Calculations on Fe6PdNi [P4/mmm] (biaxially strained by -4.5% in the (001) plane) with optB88-vdW yield a net magnetization of 2.02 μ_B/atom.
Calculations on W2MnO6 [P1] with r2SCAN yield a net magnetization of 0.70 μ_B/atom.
With r2SCAN+rVV10, we obtain for Heusler MnRh2Sn a net magnetization of 1.26 μ_B/atom. In experiments on it, the saturation moment per atom is 0.775 μB (L2_1).
Calculations on LaTiAl2O6 [P4/mmm] with r2SCAN yield a net magnetization of 0.10 μ_B/atom.
Calculations on Ag4NiF7 [F-43m] with PBE+U yield a net magnetization of 0.08 μ_B/atom.
With HSE03, we obtain for rokühnite (H4FeO2Cl2) a net magnetization of 0.44 μ_B/atom. When it is measured, the saturation moment per atom is 0.4722 μB (in a saturating field, 4 K, static-field magnetization).
Calculations on Mn2FeCo [P4/mmm] (under uniaxial strain of +1% in the [001] direction) with LDA (VWN) yield a net magnetization of 1.71 μ_B/atom.
With PBE+U, we obtain for SrScFeO4 [P212121] a net magnetization of 0.00 μ_B/atom.